First-principles data

We ran MACE-MPA-0 (machine-learned potential) on TaNi4Al5 (P4/mmm) (remark: without LO-TO splitting) and found that its top zone-centre optical mode is 336 cm⁻¹.
When CuGaSnSe4 (Imma) is calculated with DFT-PBEsol, the N(E) within ~0.4 eV of EF is 0.263 states/eV per atom.
We ran DFT-r2SCAN on Ni2PtAl3 (P3m1) (-0.5% biaxial strain in the (10-10) plane) and found that its unit-cell edge length c is 12.03 Å, its mass per unit volume is 8.164 g/cm3, its mean nearest-neighbour distance is 2.459 Å, its minimum first-shell distance around Ni is 2.406 Å, its largest Ni–ligand distance in the first coordination shell is 2.778 Å and its strain perpendicular to the (10-10) plane is 0.517 %.
We ran GLLB-SC on YAB (YAl3B4O12) (R32) (remark: doubtful) and found that its electron effective mass m* is 2.19 m_0.
When Bi3InS2Te4 (R3m) is calculated with rev-vdW-DF2, the ΔHf is -0.31 eV atom⁻¹.
When VSi2 (P6222) is measured, the volume is 12.82 Å³/atom (diffraction). When C40 VSi2 is calculated with CHGNet 0.3.0 (machine-learned potential), the volume per atom is 12.7 Å³/atom.
When C10H8Br2Cl2N2Pt (P-1) (at 4 GPa) is calculated with HSE06+D3(BJ), the theoretical energy band gap is 2.86 eV.
When Hf3ZrSe7Te (P3m1) is calculated with r2SCAN+rVV10, the volume per atom is 26.0 Å³/atom.
When Sn5C4O (R-3m) is calculated with DFT-PBEsol (remark: without LO-TO splitting), the top zone-centre optical mode is 432 cm⁻¹.
We ran PET-OMat-S (machine-learned potential) on Y3Sc3Ga2N8 (R3m) and found that its ΔHf is -1.34 eV atom⁻¹.
When rock-salt ErP ((110) in-plane biaxial strain of +3.6%) is calculated with PET-OMat-S (machine-learned potential) (remark: not the ground state), the ΔE vs. the undeformed cell is 30.35 meV per atom and the avg. in-plane stress (+ = tension) is 5.848 GPa.
We ran DFT-PBEsol on Pt6GeSi2 (Fmmm) (+0.8% biaxial strain in the (001) plane) and found that its volume per atom is 15.9 Å³/atom.
When Ta2GaCl6 (C2/m) is calculated with r2SCAN+rVV10, the N(E) within ~0.2 eV of EF is 0.077 states/eV per atom.
When Fr2Ni2Br3Cl3 (R-3m) (lattice parameters set to Fr2Pd2Br3Cl3 values) is calculated with DFT-HSE06, the theoretical energy band gap is 2.03 eV.
When Sr2ZrIrO6 (C2/m) is calculated with MACE-MPA-0 (machine-learned potential), the arithmetic mean of the Voigt and Reuss shear moduli is 55.91 GPa, the isotropic Young's modulus in the Voigt–Reuss–Hill (VRH) scheme is 149.4 GPa, the Voigt-Reuss-Hill Poisson ratio ν_VRH is 0.337, the polycrystalline longitudinal sound velocity is 5.768 km/s, the isotropic aggregate VS is 2.863 km/s and the Debye temperature (elastic) is 401.7 K.
We ran DFT-r2SCAN on Au7Ag2 (P-31m) and found that its ΔHf is -0.04 eV atom⁻¹.
We ran PET-OMat-S (machine-learned potential) on TaNb4Ru5 (P2/m) (+1.6% uniaxial deformation along [001]) and found that its ΔE vs. the undeformed cell is 2.591 meV per atom and its uniaxial stress σ (positive in tension) is 3.235 GPa.
When RuNiCu3Al5 (P4mm) is calculated with BEEF-vdW, the volume per atom is 13.3 Å³/atom.
We ran DFT-PBEsol on CeZnGe (P6_3/mmc) and found that its volume per atom is 20.7 Å³/atom.
When K2TaBr6 (Fm-3m) (+1.2% uniaxial deformation along [110]) is calculated with DFT-r2SCAN, the mass per unit volume is 4.239 g/cm3, the mean nearest-neighbour distance is 2.813 Å, the minimum first-shell distance around K is 3.699 Å, the largest K–ligand distance in the first coordination shell is 3.750 Å and the mean lateral strain ε_lat is -0.338 %.
When MgZn5S5Se (P3m1) is calculated with DFT-r2SCAN, the unit-cell parameter a is 3.873 Å, the unit-cell edge length c is 19.01 Å, the mass per unit volume is 3.971 g/cm3 and the mean nearest-neighbour distance is 2.350 Å.
We ran MACE-MPA-0 (machine-learned potential) on Ta4Pd (I4/m) and found that its elastic constant C44 is 65.36 GPa, its Voigt-Reuss-Hill Poisson ratio ν_VRH is 0.391, its polycrystalline longitudinal sound velocity is 4.272 km/s, its isotropic aggregate VS is 1.805 km/s and its Debye temperature (elastic) is 233.7 K.
When Pd6NiAl2 (Fmmm) is calculated with DFT-PBEsol, the ΔHf is -0.57 eV atom⁻¹.
We ran r2SCAN+D3(BJ) on In2Ga2SSe3 (Pm) ((001) in-plane biaxial strain of -1.2%) and found that its theoretical direct band gap is 1.336 eV.
We ran DFT-HSE06 on CaTi2In4 (I4/mmm) and found that its bulk modulus B is 75 GPa.
When TiZnIn2 (P4/mmm) is calculated with DFT-PBEsol, the unit-cell parameter a is 4.209 Å, the unit-cell edge length c is 4.093 Å, the mass per unit volume is 7.853 g/cm3 and the mean nearest-neighbour distance is 2.935 Å.
When Ba2CaWO6 (Fm-3m) is calculated with DFT-PBEsol, the bulk modulus B is 125 GPa.
We ran DFT-r2SCAN on V3MnGa2C2 (P3m1) and found that its unit-cell parameter a is 2.922 Å, its unit-cell edge length c is 12.72 Å, its mass per unit volume is 6.555 g/cm3 and its mean nearest-neighbour distance is 2.177 Å.
When CaLaInSn (Amm2) is calculated with DFT-HSE06, the volume per atom is 31.8 Å³/atom.
When NbV2P (Cmcm) is calculated with DFT-PBEsol, the ΔHf is -0.77 eV atom⁻¹.
When CaSc2Pt3 (P4/mmm) is calculated with SCAN, the theoretical energy band gap is 0.00 eV.
We ran PBEsol+SOC on Fe4CoGa2 (R-3m) and found that its total magnetic moment per atom is 1.23 μB per atom.